DFT results

SnGe5Si10 in P1; GFN1-xTB (tight binding); bulk modulus B 78 GPa
AgCu2AuSn2 in I4mm, #107; PBEsol; a 4.114 Å; c 12.62 Å; volumetric mass density 10.41 g/cm^3; average nearest-neighbour interatomic distance 2.670 Å; smallest interatomic separation 2.626 Å
AlTaO4(110) surface in C2/m, #12, thickness t = 7.2 Å; PBE; theoretical band gap 4.00 eV
FeCoPt2 in Cmmm; MACE-MPA-0 (machine-learned potential); ΔHf -0.16 eV/atom
Ta2AsP(010) surface in Imm2, #44, thickness t = 8.5 Å; PBEsol; vacuum work function 4.77 eV
MgSnO2 in P21/m, (010) surface, 7.0 Å film; r2SCAN; ionization potential 4.73 eV
Cd2STe in P3m1, #156; PET-OMAD-S (machine-learned potential); mean atomic volume 29.3 Å^3/atom
Te2Se in C2, #5; PBEsol; mean atomic volume 28.7 Å^3/atom
SnO in Pmn21, sheet, 2 layers; HSE06@PBE; theoretical lowest direct band-gap energy E_dir 3.280 eV [measured: bulk SnO (P4/nmm): smallest direct gap 2.27 eV]
Mo2S2SeTe in P3m1, #156, neutral Se-site vacancy, relative to the pure elements, supercell of 24 atoms; SevenNet-0 (machine-learned potential) (remark: doubtful: it includes the strain energy of another functional's geometry); E_form 2.61 eV
SbNbSe4 in P2/m, sheet, 1 layer; rVV10; vacuum work function 5.36 eV
alpha-Si3N4; PBEsol; theoretical largest eigenvalue gap in the neighborhood of the Fermi level 4.542 eV; theoretical energy gap between occupied and unoccupied states 4.542 eV [measured: optical gap 5.6 eV (powder, diffuse reflectance edge)]
InGa3Al2N6 in P3m1; PBE; a 3.242 Å; c 15.90 Å
InAl3As4(010) surface in Cm, #8, thickness t = 4.1 Å; PBEsol; theoretical band gap 1.93 eV
CsLaS2 in R-3m; PET-OMat-S (machine-learned potential); mean atomic volume 33.1 Å^3/atom
HfMoAs2 in Imm2; PET-OMAD-S (machine-learned potential); ΔHf -0.66 eV/atom
AuPb2Sn2(100) surface in Aea2, #41, thickness t = 13.9 Å; PBE; vacuum work function 3.89 eV
TaGeSi in P3_212, #153; PBE; mean density of states in a window of roughly ±0.2 eV centred on EF 0.354 states/eV per atom
RuNiGaAl(110) surface in P4mm, #99, thickness t = 4.2 Å; PBE; mean density of states in a window of roughly ±0.2 eV centred on EF 0.824 states/eV per atom
MgZnSSe(11-20) surface in R3m, #160, thickness t = 6.0 Å; r2SCAN; ionization potential 6.15 eV
S in Cmmm, (001) surface, 15.5 Å film; LDA; mean density of states in a window of roughly ±0.2 eV centred on EF 0.416 states/eV per atom
Ca4Te3Se in Pm-3m; PBEsol; vL (polycrystal) 4.265 km s⁻¹; transverse wave speed cT in a polycrystalline solid 2.499 km s⁻¹; ΘD (elastic) 265.8 K
Ti3Pb, (0001)-oriented slab, approximately 10 Å thick; LDA (remark: doubtful: a missing or small moment may come from starting with too little spin, or none); mean density of states in a window of roughly ±0.2 eV centred on EF 1.560 states/eV per atom
KMgBi in P4/nmm, (100) surface, 4.9 Å film; PBEsol; ionization potential 3.07 eV
stishovite (SiO2) in P42/mnm; PBE+D3; theoretical band gap 5.30 eV [measured: optical gap 8.75 eV (single crystal, 290 K, optical absorption threshold)]
SnGeBr2I2 in P2/m, #10, two-dimensional crystal, 3L; r²SCAN+rVV10; electron affinity χ 4.14 eV
Ge3Si3N8 in Cc, #9, neutral Si antisite on the Ge site (site 1 of 3), relative to the pure elements, supercell of 28 atoms; r2SCAN; E_form -2.44 eV
TiTaGe2Si2 in C2, (100) surface, 8.5 Å film; PBEsol; mean density of states in a window of roughly ±0.2 eV centred on EF 0.620 states/eV per atom
zinc-blende AlP(110) surface in F-43m, #216, thickness t = 5.8 Å; PBE+D3(BJ); electron affinity χ 5.03 eV
HfSSe in P3m1, #156, two-dimensional crystal, 4L; HSE06; theoretical band gap 1.24 eV
Heusler LuCu2In in Fm-3m, #225; PBE+D3 (remark: doubtful: it includes the strain energy of another functional's geometry); ΔHf -0.32 eV/atom
Pb10S8TeSe in P-1, #2; PBE (remark: doubtful); orientationally averaged effective hole mass (harmonic average) 0.152 mₑ